Calculated properties

According to DFT (r2SCAN), rhombohedral Ir3Pt (R-3m, #166) has a median-to-maximum ratio of the plasma frequencies along the three principal axes of 1, a flat-surface absorptance averaged over the solar spectrum of 19 %, a visible light transmission (VLT) at 10 nm film thickness of 11 %, a plasmonic quality factor −ε_1/ε_2 at 633 nm of 0.82, a reflectivity at 633 nm of 77 % and an absolute reflectance anisotropy between polarizations at 633 nm of 3 points.
At the r2SCAN+rVV10 level, the (111) triclinic As16S17 surface (P1, #1) shows a surface energy σ of 0.17 J/m2.
At the DFT (PBEsol) level, trigonal BiGaTeO6 (P312, #149) shows an atomic volume of 12.9 Å³ per atom.
At the phonons alone in r2SCAN, at 300 K level, monoclinic Ag3Al5 (Cm, #8) shows an electron λ_mfp (300 K, r2SCAN) of 21.1 nm.
According to DD-RSH-CAM with spin-orbit coupling, orthorhombic Na5AsSe4Br2 (Amm2, #38) has a computed energy gap of 3.40 eV.
According to HSE06+D3, tetragonal CuMgAuSiTe4 (I-4, #82) has a formation enthalpy of -0.27 eV per atom.
At the r2SCANh level, alpha-ZnP2O6 shows a net spin moment of 0.00 μ_B/atom.
According to r2SCAN+U+rVV10, Ti2GeO6 (P42/mnm) has a shear modulus of 127 GPa and a Young's modulus (Y) of 324 GPa.
At the r2SCAN+rVV10, with independent particles level, orthorhombic La2Sn3Bi3 (Pmmm, #47) shows a film k at 193 nm of 2.26 and a n (film, λ = 193 nm) of 0.79.
At the phonons alone in r2SCAN, at 300 K level, La2Pd4GaGe3 (P-4m2) shows an electronic mean free path ℓ at T = 300 K from r²SCAN, with any spin–orbit coupling correction included of 3.1 nm and an intrinsic (phonon-limited) resistivity ρ at 300 K of 52.22 micro-ohm cm.
At the G₀W₀@r2SCAN level, tetragonal BaTe3 (P-42_1m, #113) shows a N_v*K* (holes, G_0W_0) of 3.5, a G₀W₀ quasiparticle hole mass in the direction of smallest mass of 1.67 m_0, a maximum directional hole effective mass (G₀W₀) of 2.17 m_0, an assured hole complexity factor (G0W0) of 1.4 and an assured valence-band density of states effective mass in the G0W0 approximation of 2.59 m_0.
According to DFT (r2SCAN), cubic Co2VSn (Fm-3m, #225) has a net spin moment of 0.75 μ_B/atom. Measurements on it find a saturation moment per atom of 0.3 μB (L2_1).
According to DFT (r2SCAN), hexagonal Sr3CrN3 (P6_3/m, #176) has an atomic volume of 19.5 Å³ per atom.
According to DFT (r2SCAN), Nb3Au (Pm-3n) has a bulk modulus B of 192 GPa.
At the Boltzmann transport at a constant relaxation time (r2SCAN's bands fitted to HSE06's, with spin-orbit coupling) level, Ag2ZnSiSe3S (Cm) (temperature: 900, bands: hse06, doping: 19) shows a p-type Seebeck coefficient S (10¹⁹ cm⁻³, 900 K, CRTA) of 516 uV/K, a hole conductivity effective mass at 900 K and a carrier concentration of 10¹⁹ cm⁻³ of 1.20 m_0, a p-type complexity factor N_v*K* at 900 K and p = 10¹⁹ cm⁻³ of 1.9, a maximum p-type power factor at 900 K (τ = 10 fs) of 37.1 μW/(cm K²), a p-type PF_max (best axis, 900 K, τ = 10 fs) of 78.4 μW/(cm K²) and a p-type power factor anisotropy at 900 K (best-axis peak over worst-axis value at the same doping) of 5.0.
At the DFT (r2SCAN) level, the (110) cubic Pd7Te surface (Fm-3m, #225) shows a surface energy σ of 1.35 J/m2.
According to hybrid DFT (HSE06), orthorhombic Bi2SiO5 (Cmc2_1, #36) has a computed energy gap of 4.02 eV.
At the DFT (r2SCAN) level, hexagonal Y3Mg2Cu3 (P6_3/mcm, #193) (remark: the magnetic order is undecided) shows a net spin moment of 0.04 μ_B/atom.
According to DFT (r2SCAN), tetragonal Fe3Ni13 (P4/mmm, #123) has a density of 9.01 g/cm^3, an energy above the lowest-energy combination of other phases of 5 meV per atom, an atomisation energy per atom of 4.73 eV per atom and a total density of states (TDOS) at E_F of 0.74 per eV per atom.
At the hybrid DFT (HSE06) level, orthorhombic AgTaWO6 (Ima2, #46) shows a formation enthalpy of -2.10 eV per atom.
At the hybrid DFT (HSE06) level, tetragonal Zn2GeTe4 (I-4, #82) shows a net spin moment of 0.00 μ_B/atom.
According to DFT (r2SCAN), trigonal Hf2TiN3 (P-3m1, #164) has a shear modulus of 176 GPa and a Young's modulus (Y) of 435 GPa.
At the Eliashberg theory (on r2SCAN's linear response, with PBEsol's spin-orbit correction) level, orthorhombic Sc2TaOs3 (Cmmm, #65) shows a γ (r2SCAN, with SOC correction if any) of 6.56 mJ/(mol K²), an anisotropic Migdal–Eliashberg critical temperature T_c (r²SCAN, SOC-corrected where applicable) of 0.0 K, a dimensionless e-ph coupling constant of 0.18, a r2SCAN-based isotropic Migdal–Eliashberg critical temperature corrected for spin-orbit interaction where applicable of 0.0 K, an electron–phonon coupling constant times mean square phonon energy (r2SCAN, including any spin–orbit correction) of 90 meV² and an Allen–Dynes logarithmic average frequency of 19.0 meV.
At the hybrid DFT (HSE06) level, HgCd4Te5 (I-4) shows a computed energy gap of 1.17 eV. In experiments on HgCd4Te5 (alloy, F-43m), the band gap is 1.05 eV (300 K, optical transmission).
According to DFT (r2SCAN), Ho5Tl2Sb2 (Cmce) has a density of 9.77 g/cm^3, an energy above the lowest-energy combination of other phases of -3 meV per atom and a total density of states (TDOS) at E_F of 0.57 per eV per atom.
According to DFT (r2SCAN), cubic Sr4Al6WO16 (I-43m, #217) has a high-frequency dielectric constant ε_∞ (r2SCAN) of 2.61.
At the DFT (r2SCAN) level, m-LaNbO4 shows a density of 5.85 g/cm^3, an energy above the lowest-energy combination of other phases of -84 meV per atom and an atomisation energy per atom of 7.05 eV per atom. When it is measured, the density is 5.906 g/cm³ (monoclinic, powder, X-ray density, XRD unit cell).
At the hybrid DFT (HSE06) level, monoclinic GdNbO4 (C2/c, #15) shows a computed energy gap of 5.25 eV. Experiment gives it a band gap of 4.93 eV (monoclinic fergusonite, powder, UV-vis diffuse reflectance).
According to hybrid DFT (HSE06), rhombohedral MnTiO3 (R3c, #161) (temperature: 300) (remark: without scattering by spins) has a HSE06 BTE lattice thermal conductivity κ_L in the best-conducting direction at 300 K of 6.72 W/m-K, an orientation-averaged phonon thermal conductivity at 300 K excluding phonon-isotope scattering (BTE with the HSE06 hybrid functional) of 6.64 W/m-K, a HSE06 lattice thermal conductivity in the a direction at 300 K from the phonon BTE of 6.72 W/m-K, a κ_L along b at 300 K (BTE, HSE06) of 6.72 W/m-K and a phonon thermal conductivity along c at 300 K from Boltzmann transport calculations with the HSE06 hybrid functional of 6.44 W/m-K.
According to r2SCAN+U, orthorhombic Sr4MnTiO8 (Cmmm, #65) has a computed energy gap of 2.13 eV.
At the DFT (r2SCAN) level, the (011) surface of Hf3ZrN2 (Pm) shows a surface energy σ of 2.37 J/m2.
At the DFT (r2SCAN) level, rhombohedral Sr4Te3 (R-3m, #166) shows an atomic volume of 41.5 Å³ per atom.